Computed values

With r2SCAN+rVV10, we obtain for B₄N₂PSb [Cm, no. 8] a distance from boron to the closest atom in its first coordination shell of 1.412 Å and a first-shell B bond distance (max.) of 1.551 Å.
With TASK, we obtain for Na₄Ag₂I₅Cl [C2/m, no. 12] a theoretical smallest valence-to-conduction band gap at the same k-point of 4.002 eV.
With RPA@r2SCAN, we obtain for AsAl₃N₂P₂ [P3m1, no. 156] a ΔH_f of -0.52 eV per atom.
With PBEsol, we obtain for SmB₅C [P4mm, no. 99] ((001) biaxial strain, ε = +1%) a magnetic moment per atom of 0.85 μB per atom.
Calculations on Pb3Nb2O8 [R-3m] with TASK yield a harmonic mean of the directional hole effective masses of 0.987 m_0.
With PBEsol, we obtain for PdHgIn4 [P4/mmm] a volume per atom of 23.8 Å³ per atom.
With BEEF-vdW, we obtain for Cr₃Te₄ [R3̄, no. 148] (in the unit cell of Cr₃Se₄) (remark: doubtful: the average over energy may be far from the value at the Fermi level itself, and can even change the other way) an electronic DOS in a window of about ±0.4 eV centered on the Fermi energy of 0.616 states/eV per atom.
Calculations on PuIr₃B₂ [P6/mmm, no. 191] (+2.4% (0001) biaxial strain, out-of-plane dimension fixed) with MACE-MPA-0 (machine-learned potential) yield a strain energy of 27.29 meV/atom and a mean in-plane stress (negative in compression) of 12.57 GPa.
Calculations on In₄AlN₄As [R3m, no. 160] (uniaxially strained by -2.4% along [0001]) with r2SCAN yield a longitudinal stress in uniaxial tension (+) or compression (−) of -5.029 GPa.
With r2SCAN, we obtain for Ni₃Pd₃Sn₂ [P2₁/m, no. 11] (+1.5% shear deformation between [001] and [010]) an electronic DOS in a window of about ±0.4 eV centered on the Fermi energy of 0.657 states/eV per atom, a strain energy of 0.631 meV/atom and a shear stress of 0.925 GPa.
Measurements on Sr2FeO4 (I4/mmm) find an ordered moment of 2.65 μB (for Fe, 1.8 K, neutron powder diffraction). With LDA, we obtain for Ruddlesden-Popper Sr₂FeO₄ (up-down-up-down spin configuration) a largest local magnetic moment (spin contribution) of 2.391 μB.
With r2SCAN+SOC, we obtain for Ta₂MoSi₂ [P4/mbm, no. 127] an electronic DOS in a window of about ±0.2 eV centered on the Fermi energy of 0.524 states/eV per atom.
With HSE06, we obtain for Mg₂HfZrN₄ [P2/m, no. 10] (+2% (001) biaxial strain, out-of-plane dimension fixed) (remark: doubtful) an effective mass of electrons of 0.37 m_0.
Calculations on BeCu₃Te₄ [P4̄3m, no. 215] with r2SCAN yield a theoretical band gap of 0.00 eV.
Calculations on ordered Zr₀.₈Ti₀.₂Mg [P4/mmm, no. 123] (+2% (001) biaxial strain, out-of-plane dimension fixed) with HSE06 yield an electronic DOS in a window of about ±0.2 eV centered on the Fermi energy of 0.399 states/eV per atom.
Calculations on Pt₃AgAu [P1, no. 1] with PET-MAD-S 1.6 (machine-learned potential) yield a ΔH_f of -0.02 eV per atom.